DFT results

Experiment gives PbVO3 (P4mm) a volume of 13.49 Å³/atom (293 K, diffraction).
Task: estimate the r²SCAN+U result for PbVO3 [P2_1/m].
Answer: volume 14.9 Å³/atom